{"formula": "Ho5Pt2Te2", "sg": "Cmcm", "xc": "HSE", "volume per atom [Å^3/atom]": 26.1}
{"formula": "Ca3Ni4Ga4", "sg": "I-43m", "xc": "r²SCAN", "crystal density [g/cm³]": 5.35, "decomposition energy ΔEd (compound minus competing phases) [meV/atom]": -35, "cohesive energy Ec [eV per atom]": 3.80, "density of states at the Fermi level [per eV per atom]": 0.39}
{"formula": "TlCuHfS3", "sg": "Cmcm", "xc": "r²SCAN", "shear modulus of elasticity [GPa]": 28, "Young's modulus (Y) [GPa]": 71}
{"formula": "Ag2CuFeO4", "sg": "P2/m", "xc": "Meep, on r2SCAN+U with the gap of HSE06", "extinction ratio of the wire grid at 248 nm [dB]": 55.5, "transmittance of the wire-grid polariser at a wavelength of 248 nm [%]": 41}
{"formula": "KSmS2", "sg": "R-3m", "xc": "the Bethe-Salpeter equation for an X-ray absorption spectrum (on r2SCAN's bands)", "X-ray absorption cross section at the first maximum of the sulfur K edge from the Bethe–Salpeter equation [Mb]": 0.22}
{"formula": "Dy2Fe14Al3", "sg": "R3m", "xc": "r²SCAN", "shear modulus of elasticity [GPa]": 62, "Young's modulus (Y) [GPa]": 158}
{"formula": "YAl3N4", "sg": "Cm", "xc": "Boltzmann equation in r2SCAN", "relative coherence contribution to the lattice thermal conductivity at 300 K (BTE, r2SCAN) [%]": 0.00, "κph anisotropy ratio (max/min, 300 K, r2SCAN-BTE)": 2.26, "lattice thermal conductivity along the least conductive direction at 300 K (r2SCAN) [W m-1 K-1]": 19.1, "mean fractional phonon linewidth at T = 300 K from r²SCAN Boltzmann transport calculations [%]": 0.60, "lattice thermal conductivity (κxx + κyy + κzz)/3 at 300 K (r2SCAN, BTE) [W m-1 K-1]": 28.43}
{"formula": "Ba2HgSe3", "sg": "Pnma", "xc": "DEVSIM, from AMSET on HSE06's bands", "NMOS drive current [μA/μm]": 603}
{"formula": "Li3BN2 (lithium boron nitride)", "sg": "P4_2/mnm", "xc": "optB86b-vdW", "volume per atom [Å^3/atom]": 9.3, "measured": "volume 9.45 Å³/atom (diffraction)"}
{"formula": "InBi2Te(001) surface", "sg": "P4/mmm", "xc": "r2SCAN+rVV10", "surface energy [J/m^2]": 0.44}
{"formula": "AgPtPS2", "sg": "P21/c", "xc": "HSE06+D3", "volume per atom [Å^3/atom]": 17.6}
{"formula": "ScHf2N3", "sg": "P-3m1", "xc": "r2SCAN+rVV10", "bulk modulus B [GPa]": 261}
{"formula": "Sb4S3", "sg": "Pnma", "xc": "HSE06+D3", "highest Γ-point phonon frequency without LO–TO splitting (HSE06) [1/cm]": 350, "relative contribution of the most intense peak to the total infrared intensity at the HSE06 level [%]": 19, "IR intensity of the strongest mode (HSE06) [km/mol per formula unit]": 354, "summed intensity of all IR-active modes per unit volume with the HSE06 hybrid functional [km/mol per Å³]": 9.77}
{"formula": "TlPt2Se3", "sg": "P-3m1", "xc": "phonons at Γ and the response to a field (r2SCAN+rVV10)", "static permittivity entered in the AMSET transport calculation": 23.1, "effective polar phonon energy [meV]": 12}
{"formula": "WSeS (tungsten sulfoselenide)", "sg": "P-3m1", "xc": "r2SCAN+rVV10", "magnetization M [Bohr magnetons per atom]": 0.00}
{"formula": "RbLa2Mn2O7", "sg": "I4/mmm", "case": "double counting: following, bands: pbesol, kelvin: 600", "xc": "PBEsol+DMFT at 600 K, paramagnetic, with an assumed rate for phonons", "paramagnetic ρ_DMFT(600 K) [μΩ·cm]": 3611, "S(600 K) from paramagnetic DMFT [μV K⁻¹]": -10.5}
{"formula": "Li2ErCuBr6", "sg": "C2", "xc": "r2SCAN+rVV10", "bulk modulus B [GPa]": 17}
{"formula": "Zr2Al3(100) surface", "sg": "Fdd2", "xc": "r²SCAN", "surface energy [J/m^2]": 1.86}
{"formula": "ScPdSi", "sg": "Pnma", "xc": "r2SCAN, with independent particles", "thin-film extinction coefficient (k) at λ = 248 nm": 2.14, "film RI at 248 nm": 2.15}
{"formula": "Ba3Ru2O9", "sg": "R-3c", "xc": "r²SCAN", "magnetization M [Bohr magnetons per atom]": 0.29}
{"formula": "KSc(CO3)2", "sg": "R-3", "xc": "r²SCAN", "volume per atom [Å^3/atom]": 12.8}
{"formula": "Rb2PbO2", "sg": "P-1", "xc": "HSE06 with spin-orbit coupling, on the junction's k-mesh", "calculated band gap of the junction material with spin-orbit coupling [eV]": 2.70}
{"formula": "InGeTe", "sg": "R-3m", "xc": "vdW-DF3-opt2", "magnetization M [Bohr magnetons per atom]": 0.00}
{"formula": "RbNaO(001) surface", "sg": "P4/nmm", "xc": "r2SCAN+rVV10", "valence band maximum below the vacuum level [eV]": 1.69}